Calculated properties

The (010) facet of AcTaO4 (#36) was studied in r²SCAN+rVV10, where its surface energy equals 0.90 J/m2. Within the learned potential PET-OMATPES, at its own relaxed structure and not DFT's, Zr2VP2 (#139) is found to have a volume, as a learned potential alone relaxes it of 16.70 Å³ per atom, a formation energy, as a learned potential alone relaxes it of -1.301 eV per atom and an energy above rivals, as a learned potential alone relaxes it of 36 meV per atom. Na2Ca3S4 (#166) was studied in r2SCAN, where its theoretical band gap equals 3.29 eV. LaTeF (#194) was studied in r2SCAN, where its density equals 6.49 g/cm³, its energy above competing phases equals 9 meV/atom and its cohesive energy equals 5.42 eV/atom. Pt17Ag8Ge3 (R32) was studied in r²SCAN+rVV10, where its density equals 16.76 g/cm³, its energy above competing phases equals 52 meV/atom, its cohesive energy equals 5.18 eV/atom and its states at Fermi level equals 0.58 per eV per atom. Pt2PbSn2 (#194) was studied in LDA, where its theoretical band gap equals 0.00 eV. GeS (#129) was studied in r²SCAN+D4, where its volume equals 21.6 Å³/atom. When GeS (Pnma) is measured, the volume is 20.48 Å³/atom (diffraction). TcAl6 (#63) was studied in r2SCAN, where its formation energy equals -0.28 eV/atom. H_{i} in Ca3Ni8Rh (#166) was studied in r2SCAN, where its binding energy of one added H atom equals 0.40 eV, its volume that one added H atom takes up equals 3.0 Å³ and its change of the cell's net moment with one H atom added equals -0.35 μB. The (130) facet of AcPt (#63) was studied in PBE, where its work function equals 2.84 eV. Within r2SCAN, VNi2Pt7 (#6) (remark: the magnetic order is undecided) is found to have a magnetic moment of 0.00 μB/atom. Ca2ZrS4 (#65) (ion: Ca, by: vacancy, directions: 1) was studied in r²SCAN (on a learned potential's structures, which DFT didn't relax again where its forces were small, with any size correction from that potential's own relaxations), where its migration barrier for Ca by vacancies equals 0.91 eV.